Calculated properties

crystal; space group; system; functional; result; experimental value
2H-NbS2; P63/mmc; -; r²SCAN+rVV10; "density 4.45 g/cm3; decomposition energy (negative if stable) -4 meV atom⁻¹"; density 4.41 g/cm³ (hexagonal)
α-TeO2; -; -; HSE06; "theoretical minimum direct band gap 4.20 eV; theoretical band gap with SOC 4.06 eV; density 5.75 g/cm3; decomposition energy (negative if stable) 12 meV atom⁻¹"; smallest direct gap 3.79 eV (alpha-TeO2 (paratellurite), powder, diffuse reflectance spectroscopy), optical gap 3.75 eV (α), density 6 g/cm³ (α (paratellurite), single crystal)
LiCdPS4; I-4; wavelength: 1064; at 1064 nm, r²SCAN carried to HSE06's gap by Miller's rule; "maximum phase-matched effective nonlinear coefficient at 1064 nm 0.00 pm/V; phase-matched second-harmonic figure of merit d_eff²/n³ at a fundamental wavelength of 1064 nm 0.00 pm²/V²; powder d_eff (λ = 1064 nm) 8.72 pm/V; max. d_SHG (all polarizations parallel, λ = 1064 nm) 11.92 pm/V"; -
GaS; C2/m; -; r²SCAN+rVV10, averaged at 300 K; ⟨mh*⟩ 0.40 m₀; -
Zr2CdN; P63/mmc; -; r2SCAN; cell volume per atom 18 Å^3/atom; -
RaSiO3; Cmc21; -; r2SCAN; "maximum electromechanical coupling coefficient k_t² 0.2 %; highest longitudinal piezoelectric charge constant 1.5 pC/N; maximum longitudinal piezoelectric constant e33 0.15 C m⁻²; maximum piezoelectric voltage constant g33 19.2 mV m/N; hydrostatic piezoelectric strain constant 0.4 pC/N; max. piezoelectric shear coefficient d_shear 2.5 pC/N"; -
SrIn2; P63/mmc; -; r2SCAN; bulk resistivity at room temperature 43 uOhm cm; -
YF3; R-3c; -; r2SCAN; density 2.94 g/cm3; YF3 (Pnma): density 5.07 g/cm³
BSeBr; P21/c; -; r²SCAN+rVV10; ΔHf -0.3 eV/atom; -
Hf3TaC4; Pm-3m; -; phonons alone in PBEsol, at 300 K; electronic mean free path ℓ at room temperature 11.0 nm; -
BaCrTe2; Cmcm; -; r²SCAN+rVV10; ΔHf -1.1 eV/atom; -
MgAl2Te2Se2; R-3m; -; r²SCAN+rVV10; net spin moment 0.0 Bohr magnetons per atom; -